Calculated properties

At the DFT (r2SCAN) level, HO6V3 in #31 shows an E_f of -2.4 eV/atom. At the r²SCAN+rVV10 level, β-O7V2Zn2 shows a V/N of 12 Å3/atom. Experimentally, it has a volume of 12.71 Å³/atom (diffraction). According to r²SCANh, ordered Li3Sb0.4As0.6 in #63 has a magnetic moment of 0.0 μB/atom. According to r²SCAN+rVV10, BiAuS2 in C2/c has a magnetic moment of 0.0 μB/atom. According to r²SCAN+rVV10, CCr2F2 in #186 has a calculated band gap of 1.9 eV. According to DFT (r2SCAN), B2Cr2V in #65 has a D_calc of 6.45 g/cc, a formation energy ΔEcp relative to the most competing phases of 32 meV per atom, a cohesive energy (E_coh) of 5.31 eV/atom and a DOS at the Fermi level of 0.62 per eV per atom. At the DFT (r2SCAN) level, Ba3PdPt5 in #164 shows a D_calc of 12.94 g/cc, a formation energy ΔEcp relative to the most competing phases of -7 meV per atom, a cohesive energy (E_coh) of 5.13 eV/atom and a DOS at the Fermi level of 0.38 per eV per atom. At the HSEsol level, AgBiCl2S in #63 shows a calculated smallest direct gap of 1.99 eV, a D_calc of 5.93 g/cc and a formation energy ΔEcp relative to the most competing phases of -28 meV per atom.